DFT results

formula & space group & system & experiment & method & remark & result \\
\hline
W2AlGaS8 & Cm & +6.75% shear strain between [010] and [100] & - & HSE06 & - & calculated smallest direct gap 1.005 eV \\
β-magnesium silicide & - & +1% biaxial strain in the (111) plane & unstrained Mg2Si (Fm-3m): smallest direct gap = 2.17 eV (roughly, at 77 K, by reflectivity) & TM & doubtful: the gap is so narrow that the bands may be crossed or inverted & calculated smallest direct gap 2.012 eV \\
chalcopyrite BeGeN2 & - & - & BeGeN2 (Pmc21): band gap = 4.9 eV (powder, diffuse reflectance) & GGA-PBEsol & - & calculated smallest direct gap 3.167 eV \\
Cu2Al2SeS3 & C2 & +2% uniaxial strain along [010] & - & HSE06 & - & calculated smallest direct gap 2.812 eV; energy relative to the unstrained cell 1.461 meV/atom; uniaxial stress, positive in tension 1.222 GPa \\